Computed values

Calculations on magnetite (Fe3O4) (space group Fd-3m) with r2SCAN (remark: without LO-TO splitting) yield a top optical phonon of 619 cm⁻¹. In experiments on Fe3O4 (Fd-3m), the highest zone-centre phonon is 670 cm⁻¹ (cubic spinel (above Verwey transition), single crystal, 150 K, polarized Raman scattering).
Calculations on Ga3B2As4Sb (space group R3m) with PET-OMat-S+D3(BJ) (machine-learned potential) (remark: without LO-TO splitting) yield a top optical phonon of 625 cm⁻¹.
With HSE06, we obtain for In₂GeO (space group R-3m, No. 166) (remark: without LO-TO splitting) a top optical phonon of 577 cm⁻¹.
With HSE06+D3(BJ), we obtain for SiSe₂F₅ (space group C2/m, No. 12) (+2.25% shear strain between [100] and [010]) (remark: without LO-TO splitting) a top optical phonon of 836 cm⁻¹.
With HISS, we obtain for InAl3As4 (space group Pmm2) (remark: without LO-TO splitting) a top optical phonon of 390 cm⁻¹.
Calculations on SrLaInSn (space group F-43m) with PET-OMat-S (machine-learned potential) (remark: without LO-TO splitting) yield a top optical phonon of 116 cm⁻¹.
Calculations on Ag₂ZnGeTe₂Se₂ (space group P1, No. 1) with PET-MAD-S 1.6 (machine-learned potential) (remark: without LO-TO splitting) yield a top optical phonon of 236 cm⁻¹.
With r2SCAN, we obtain for PbGeSi₄ (space group Imm2, No. 44) (remark: without LO-TO splitting) a top optical phonon of 458 cm⁻¹.
With MACE-MPA-0 (machine-learned potential), we obtain for MgScTi (space group P4/nmm, No. 129) (remark: without LO-TO splitting) a top optical phonon of 221 cm⁻¹.
Calculations on Ca₂CdSnN (space group P4/mmm, No. 123) with MACE-MPA-0 (machine-learned potential) (remark: without LO-TO splitting) yield a top optical phonon of 398 cm⁻¹.
Calculations on HfTaIn₄ (space group P4/mmm, No. 123) with r2SCAN (remark: without LO-TO splitting) yield a top optical phonon of 168 cm⁻¹.
With r2SCAN, we obtain for MgCd4ZnS6 (space group P3m1) (remark: without LO-TO splitting) a top optical phonon of 379 cm⁻¹.
Calculations on Sr₂Bi₂O₇ (space group Imma, No. 74) (-0.8% uniaxial strain along [001]) with r2SCAN (remark: without LO-TO splitting) yield a top optical phonon of 681 cm⁻¹.
Calculations on TaPt (space group P4/nmm, No. 129) (+3% biaxial strain in the (100) plane, other dimensions held) with r2SCAN (remark: without LO-TO splitting) yield a top optical phonon of 168 cm⁻¹.
With PET-MAD-S 1.6+D3(BJ) (machine-learned potential), we obtain for MgTe (space group P42/mnm) (remark: without LO-TO splitting) a top optical phonon of 296 cm⁻¹.
Calculations on HfV₂S₆ (space group P-31m, No. 162) with HSE06+D3(BJ) (remark: doubtful: the run may have ended in a false, metastable or unconverged electronic or spin state; without LO-TO splitting) yield a top optical phonon of 436 cm⁻¹.
Calculations on MgSnBr₆ (space group R-3, No. 148) (-1.5% biaxial strain in the (0001) plane) with r2SCAN+D3(BJ) (remark: without LO-TO splitting) yield a top optical phonon of 231 cm⁻¹.
With PET-MAD-S 1.6 (machine-learned potential), we obtain for CsTl₂BiF₆ (space group R3, No. 146) (remark: without LO-TO splitting) a top optical phonon of 444 cm⁻¹.
With r2SCAN, we obtain for NbHf₅C₆ (space group P-3m1, No. 164) (remark: without LO-TO splitting) a top optical phonon of 710 cm⁻¹.
With r2SCAN+D3(BJ), we obtain for Hf₃Te₂ (space group I4/mmm, No. 139) (+3% uniaxial strain along [100]) (remark: without LO-TO splitting) a top optical phonon of 177 cm⁻¹.
With r2SCAN+D3(BJ), we obtain for SrO₄Br₂ (space group Ccce, No. 68) (remark: without LO-TO splitting) a top optical phonon of 753 cm⁻¹.
Calculations on TiMn₂Ga (space group Fm-3m, No. 225) (+2.4% biaxial strain in the (001) plane) with MACE-MPA-0 (machine-learned potential) (remark: without LO-TO splitting) yield a top optical phonon of 237 cm⁻¹.
Calculations on Mg₃Te₂S (space group Cc, No. 9) (+1.5% biaxial strain in the (001) plane, other dimensions held) with r2SCAN (remark: without LO-TO splitting) yield a top optical phonon of 301 cm⁻¹.
Calculations on Cu₃Ga₃S₃Te₂Se (space group P31m, No. 157) with r2SCAN+D3(BJ) (remark: without LO-TO splitting) yield a top optical phonon of 339 cm⁻¹.